{"compound": "SiO2", "space_group": "C2", "method": "HSE06@PBE", "calculated direct gap Eg,dir [eV]": 7.483, "observed": "SiO2 (P42/mnm): optical gap 8.75 eV (single crystal, 290 K, optical absorption threshold)"}
{"compound": "MgZnO2", "space_group": "I41/amd", "method": "GGA-PBEsol", "electron band mass [m0]": 0.27}
{"compound": "SrAl2SnO6", "space_group": "I-42m", "system": "at a pressure of 2 GPa", "method": "GGA-PBEsol", "harmonic average of the effective mass of holes over crystal directions [m0]": 1.156}
{"compound": "IrO2", "space_group": "P42/mnm", "system": "-0.8% [100] uniaxial strain", "method": "PET-MAD-S 1.6 (machine-learned potential)", "mean atomic volume [A^3/atom]": 10.6, "observed": "unstrained IrO2 (P42/mnm): volume 10.68 Å³/atom (diffraction)"}
{"compound": "CdPbO2", "space_group": "P21/m", "method": "r²SCAN", "calculated energy gap [eV]": 1.15}
{"compound": "hexagonal CsMgCl3", "space_group": "P63/mmc", "method": "SevenNet-l3i5 (machine-learned potential)", "mean atomic volume [A^3/atom]": 30.0}
{"compound": "ferroelectric orthorhombic ZrO2", "system": "-1.5% biaxial strain parallel to (001)", "method": "rigid-ion Morse (force field)", "E_strained − E_unstrained [meV/atom]": 10.27, "average in-plane stress (tensile positive) [GPa]": -9.792}
{"compound": "Sr3AlNbO7", "space_group": "I4mm", "method": "MACE-MPA-0 (machine-learned potential)", "E_form [eV per atom]": -3.02}
{"compound": "SrTiO3", "space_group": "Pm-3m", "system": "at the lattice parameters of SrHfO3", "method": "PET-MAD-S 1.6+D3(BJ) (machine-learned potential)", "VRH shear modulus G [GPa]": 76.78, "Young's modulus (Voigt–Reuss–Hill average) [GPa]": 179.0, "single-crystal elastic constant C11 [GPa]": 167.4, "single-crystal elastic constant C12 [GPa]": 50.15, "single-crystal elastic constant C44 [GPa]": 91.95, "polycrystalline Poisson's ratio ν (Hill average)": 0.166, "observed": "unstrained SrTiO3 (Pm-3m): Young's modulus 285 GPa, C44 121.5 GPa (single crystal, 300 K), Poisson's ratio 0.232 (bulk); unstrained SrTiO3 (cubic perovskite, Pm-3m): C12 103 GPa; unstrained SrTiO3 (cubic, Pm-3m): C11 318.1 GPa (single crystal); unstrained SrTiO3 (perovskite, cubic, Pm-3m): shear modulus 116.78 GPa (298 K, Hill average of single-crystal constants, ultrasonic pulse)"}
{"compound": "WMoO6", "space_group": "P4/nmm", "system": "at 5 GPa", "method": "r²SCAN", "calculated direct gap Eg,dir [eV]": 0.492}
{"compound": "TaNb3N4", "space_group": "Pm", "method": "MACE-MPA-0 (machine-learned potential)", "E_form [eV per atom]": -0.83}
{"compound": "rutile GeO2", "space_group": "P42/mnm", "method": "LDA", "calculated direct gap Eg,dir [eV]": 1.515, "observed": "band gap 4.6 eV (rutile)"}
{"compound": "ScPt3B", "space_group": "Pm-3m", "method": "r²SCAN", "remark": "doubtful: the average over energy may be far from the value at the Fermi level itself, and can even change the other way", "density of states within about 0.2 eV of the Fermi energy [states/eV per atom]": 0.586}
{"compound": "MoNbCN", "space_group": "Pmm2", "method": "PET-MAD-S 1.6 (machine-learned potential)", "lowest q = 0 optical phonon frequency ν_opt (minus sign if imaginary) [cm^-1]": 186.6}
{"compound": "VTiC2", "space_group": "P-6m2", "method": "GGA-PBE", "density of states within about 0.2 eV of the Fermi energy [states/eV per atom]": 0.479, "average Fermi velocity [10⁵ m/s]": 4.243}
{"compound": "Hf3N2O3", "space_group": "Cmcm", "system": "at a pressure of 8 GPa", "method": "GGA-PBE", "mean atomic volume [A^3/atom]": 13.5}
{"compound": "ScInN2", "space_group": "Imma", "method": "GGA-PBE", "calculated energy gap [eV]": 0.58}
{"compound": "wurtzite-derived MgGeN2", "system": "+1.5% biaxial strain parallel to (001)", "method": "HSE06@PBE", "calculated direct gap Eg,dir [eV]": 3.814, "observed": "MgGeN2 (Pna21): band gap 4.28 eV (film, optical transmittance)"}
{"compound": "wurtzite CuCl", "space_group": "P63mc", "system": "+1.6% [1-100] uniaxial strain", "method": "revPBE", "mean atomic volume [A^3/atom]": 21.7, "observed": "unstrained CuCl (P63mc): volume 21.25 Å³/atom (diffraction)"}
{"compound": "Cd2In3GaO8", "space_group": "R-3m", "system": "+1.6% biaxial strain parallel to (0001)", "method": "MACE-MPA-0 (machine-learned potential)", "mean atomic volume [A^3/atom]": 14.0}
{"compound": "h-BN", "space_group": "P63/mmc", "system": "-1% biaxial strain parallel to (0001)", "method": "rVV10", "E_strained − E_unstrained [meV/atom]": 6.073, "average in-plane stress (tensile positive) [GPa]": -10.87}
{"compound": "MgBi2SnO6", "space_group": "R3", "method": "LDA", "remark": "doubtful", "harmonic average of the effective mass of holes over crystal directions [m0]": 2.224}
{"compound": "TiNbAl2", "space_group": "R-3m", "system": "at the lattice parameters of TiCoAl2", "method": "GGA-PBE", "avg. NN distance rNN [Å]": 2.674, "average distance from the Nb site to its 12 nearest neighbors [Å]": 2.755}
{"compound": "TiHf3C3N", "space_group": "R3m", "system": "+1% biaxial strain parallel to (0001)", "method": "GGA-PBEsol", "density of states within about 0.2 eV of the Fermi energy [states/eV per atom]": 0.193, "E_strained − E_unstrained [meV/atom]": 3.963, "average in-plane stress (tensile positive) [GPa]": 5.577}